[MACE-MPA-0 (machine-learned potential)] Na2MgSi2O6 (#148): min. optical phonon freq. at Γ (imag. as negative) = 118.8 cm^-1
[PET-OMat-S (machine-learned potential)] CuCdS2 (#115): min. optical phonon freq. at Γ (imag. as negative) = 70.27 cm^-1
[PET-MAD-S 1.6 (machine-learned potential)] SnSi3 (Fmm2): min. optical phonon freq. at Γ (imag. as negative) = 111.9 cm^-1
[PET-MAD-S 1.6 (machine-learned potential)] Ti2NbN3 (#12): min. optical phonon freq. at Γ (imag. as negative) = 105.5 cm^-1
[r²SCAN+D3(BJ)-ATM] diamond (carbon), +1.5% equibiaxial strain in (001): min. optical phonon freq. at Γ (imag. as negative) = 1289 cm^-1, average high-frequency dielectric constant = 5.822, direction-averaged n(0) = 2.413, optical birefringence (extraordinary minus ordinary) = -0.042; vs lab value: unstrained C (Fd-3m): electronic permittivity = 5.7; unstrained C (diamond, Fd-3m): refractive index = 2.417 (white light); unstrained C (graphite, P63/mmc): size of the birefringence = 0.5 (single crystal)
[PBE+D3(BJ)] HfSSe (#12), +1.2% shear, axes [010] and [100]: min. optical phonon freq. at Γ (imag. as negative) = 55.19 cm^-1
[PET-OMAD-S (machine-learned potential)] Al2PAs (#156): min. optical phonon freq. at Γ (imag. as negative) = 77.95 cm^-1
[GGA-PBE] rutile germanium dioxide, ε = +1.5% along [110], all other strain components zero: min. optical phonon freq. at Γ (imag. as negative) = 155.7 cm^-1
[PET-OMat-S (machine-learned potential)] LiWO3 (#221): min. optical phonon freq. at Γ (imag. as negative) = -183.7 cm^-1
[PET-OMat-S (machine-learned potential)] Al4P3Sb (#8), using the Ga4P3Sb cell parameters: min. optical phonon freq. at Γ (imag. as negative) = 65.72 cm^-1
[MACE-MPA-0+D3(BJ) (machine-learned potential)] InCuP2O6 (C2): min. optical phonon freq. at Γ (imag. as negative) = -77.74 cm^-1
[GGA-PBE] GaAlP2 (#156), under 1 GPa: min. optical phonon freq. at Γ (imag. as negative) = 91.48 cm^-1